crystal	space group	case	functional	remark	result	measured
rhombohedral Al2NP	#160	ordering with Pm symmetry, 50% of pairs unlike	AM05	doubtful: it includes the strain energy of another functional's geometry	energy relative to the R3m order -0.016 meV/atom	-
LaYSc2O6	Pm	at 1.5 GPa	WC	-	mean electron effective mass 1.08 electron masses	-
rhombohedral lithium cadmium zinc fluoride (Li2CdZnF6)	#146	-1.5% biaxial strain parallel to (11-20), zero out-of-plane strain	PBEsol	-	energy relative to the unstrained cell 2.277 meV/atom; mean in-plane stress, positive in tension -1.997 GPa	-
tetragonal ytterbium tin tungsten oxide (YbSnWO6)	#99	at 3 gigapascals	SevenNet-0 (machine-learned potential)	-	volume 14 Å³ per atom	-
spinel O4V3	-	-	r2SCAN	not the ground state	net magnetic moment 0.4 μB per atom	-
hexagonal molybdenum manganese arsenide (Mo4Mn9As)	#194	-	PBE	-	volume 15 Å³ per atom	-
2H-Se2W	-	-	rev-vdW-DF2	-	volume 21 Å³ per atom	volume 20.26 Å³/atom (diffraction)
orthorhombic palladium platinum silicide (PdPtSi2)	#31	+3% biaxial strain parallel to (001), zero out-of-plane strain	PBE	-	density of states within about 0.2 eV of the Fermi level 0.276 states/eV per atom; energy relative to the unstrained cell 27.35 meV/atom; mean in-plane stress, positive in tension 8.970 GPa	-
cubic niobium phosphide (NbP)	#225	-	PBEsol	-	bulk modulus 186 GPa	NbP (I41md): bulk modulus 207 GPa (synchrotron XRD in a diamond anvil cell)
rhombohedral CHf2O	#166	-	TPSS	-	computed band gap 0.0 eV	-
CrMoO6	P4mm	-	PBEsol	doubtful	lattice constant c 4.194 Å	-
rhombohedral ordered HgS0.5Te0.5	#160	-	RPBE	-	volume 33 Å³ per atom	-
monoclinic As2Cu2O7	#12	-	HSE06	not the ground state	net magnetic moment 0.2 μB per atom	-
rhombohedral HgPbSeTe	#160	-	HSE06	-	computed band gap 0.0 eV	-
Sc3YB2N6	Cm	-	PBEsol	-	mean distance from the B site to its 4 nearest neighbours 2.078 Å	-
trigonal GeSe2	#164	-	PBE+D3(BJ)	-	bulk modulus 36 GPa	-
orthorhombic O6Si2Sn	#21	-	rigid-ion Morse (force field)	-	volume 17 Å³ per atom	-
cubic CoPdAuIn intermetallic	#216	at 4 gigapascals	PET-OMat-S (machine-learned potential)	-	volume 16 Å³ per atom	-
manganese iodide (MnI2)	-	atomically thin sheet	PBE	not the ground state	largest spin moment on one atom 4.377 μB; mean in-plane Young's modulus of the sheet 28.59 N/m	-
Cd2PI	R3m	-1% biaxial strain in the (0001) plane	PBE+D3(BJ)	doubtful: the gap is so narrow that the bands may be crossed or inverted	computed smallest direct gap 0.110 eV	-
orthorhombic scandium indium nitride (ScIn2N3)	#36	-1% [001] uniaxial strain	r2SCAN	-	lattice constant a 10.66 Å; lattice constant b 6.150 Å; lattice constant c 5.558 Å; density 5.772 g/cm³; mean distance to the nearest neighbour 2.123 Å; shortest distance from In to its first shell of neighbours 2.162 Å	-
tetragonal Hf2O8SiZr	#119	-	HSE06	-	computed band gap 5.9 eV	-
monoclinic Cd3Se2Te2Zn	#8	-	LDA	-	hole mass (harmonic mean over directions) 0.116 m_e	-
orthorhombic palladium cobalt boride (PdCoB)	#69	-	SCAN	-	density of states within about 0.2 eV of the Fermi level 0.338 states/eV per atom; spin polarisation near the Fermi level -23.12 %; largest spin moment on one atom 1.635 μB	-